{"compound": "SiC₂N₄", "space_group": "Pn-3m", "system": "+3% biaxial strain parallel to (001)", "method": "CHGNet 0.3.0 (machine-learned potential)", "atomic volume [Å³/atom]": 21.2}
{"compound": "Ti₃Ru₂Fe", "space_group": "P4/mmm", "system": "at a pressure of 6 GPa", "method": "MACE-MPA-0 (machine-learned potential)", "atomic volume [Å³/atom]": 13.7}
{"compound": "PbGe2Si5", "space_group": "Pmm2", "system": "at 4 GPa", "method": "DFT (PBEsol)", "atomic volume [Å³/atom]": 21.6}
{"compound": "Pb₃BeS₄", "space_group": "P4/mmm", "method": "MS-B86bl", "atomic volume [Å³/atom]": 25.4}
{"compound": "Nb2Pt3", "space_group": "I4/mmm", "method": "DFT (r2SCAN)", "atomic volume [Å³/atom]": 16.0}
{"compound": "Ge₂H₄O₂SSe", "space_group": "Pc", "system": "at a pressure of 2 GPa", "method": "r2SCAN+D3(BJ)-ATM", "atomic volume [Å³/atom]": 13.2}
{"compound": "Pt₃Cu₄", "space_group": "R3m", "system": "+2% biaxial strain parallel to (0001)", "method": "DFT (PBEsol)", "atomic volume [Å³/atom]": 13.5}
{"compound": "carbon dioxide", "space_group": "P4₂/mnm", "method": "DFT (LDA)", "atomic volume [Å³/atom]": 12.3, "experiment": "CO2 (Pa-3): volume 14.82 Å³/atom (150 K, diffraction)"}